Calculated properties

compound  symmetry  system  functional  remark  calculated E_gap [eV]  experiment
Mn2PI  P-6m2  -  HSEsol  not the ground state  0.0  -
GeSiO4  Cmmm  -1% strain applied along the [001] axis  GW (G₀W₀@PBE)  -  5.5  -
K6ZnS4 (potassium zinc sulfide)  P63mc  under uniaxial strain of +1.5% in the [11-20] direction, other dimensions fixed  r2SCAN meta-GGA  -  2.4  -
rubidium hexafluoroarsenate(V)  R-3  -1.6% strain applied along the [0001] axis  HSE06@PBE  -  7.5  -
ilmenite sodium metaantimonate  R-3  biaxially strained by +1% in the (0001) plane  r2SCAN meta-GGA  -  3.4  unstrained NaSbO3 (ilmenite, R-3): band gap = 3.6 eV
TiCsOSe  Pmm2  -  PW91+U  -  0.1  -
β-zirconium nitride iodide  -  biaxially strained by -1.5% in the (0001) plane  DFT-LDA  -  0.5  -
ilmenite-type magnesium metagermanate  -  at a pressure of 3 GPa  HSE06@PBE  -  5.9  MgGeO3 (Pbca) at ambient pressure: optical gap = 5.68 eV (polycrystal, 295 K, diffuse reflectance)
GaSc3O6 (gallium scandium oxide)  R3  under biaxial strain of +2% in the (0001) plane, other dimensions fixed  r2SCAN+rVV10  -  4.6  -
PdPb2 intermetallic  I4/mcm  biaxially strained by +4.5% in the (001) plane  GGA-PBE  -  0.0  unstrained PdPb2 (I4/mcm): band gap = 0 eV (a metal, no gap)
Sc3In2N5 (scandium indium nitride)  R-3m  -  GGA-PBEsol  -  1.1  -
HgAgBr2 (mercury silver bromide)  R3m  -  r2SCAN meta-GGA  -  0.0  -
Na3As-type trisodium antimonide  -  at a pressure of 4 GPa  HSE06@PBE  -  1.5  Na3Sb (hexagonal, P63/mmc): band gap = 1.1 eV (n-type photocathode)
molybdenum(IV) telluride  -  2D form, biaxial strain ε_∥ = +3%  GGA-PBEsol  -  0.0  -
SrSnO2 (strontium tin oxide)  -  2D form  GGA-PBEsol  -  1.3  -
AuCuGa2O4 (gold copper gallium oxide)  P-6m2  at a pressure of 6 GPa  r2SCAN meta-GGA  -  0.7  -
MgSnTa2O8 (magnesium tin tantalum oxide)  Amm2  biaxially strained by -0.5% in the (010) plane  r2SCAN0  -  4.7  -
Li2AuGa intermetallic  F-43m  -  optB88-vdW  -  0.0  -
Si  I-43m  -  PBE0@PBE  -  2.5  Si (diamond cubic, Fd-3m): band gap = 1.1 eV
Rb2Pt3S4 (rubidium platinum sulfide)  Fmmm  -  HSE06 hybrid DFT  -  2.4  -
CuBiSe2 (copper bismuth selenide)  R3m  -  GGA-PBE  -  0.0  -
S  P3121  -  GGA-PBE  -  1.8  S (native sulfur, Fddd): band gap = 2.6 eV (approximate)
As4S4TeSe  Imm2  -  HSE06@PBE  -  2.1  -
sodium monoxide  Pnma  -  revPBE+D3  -  2.1  -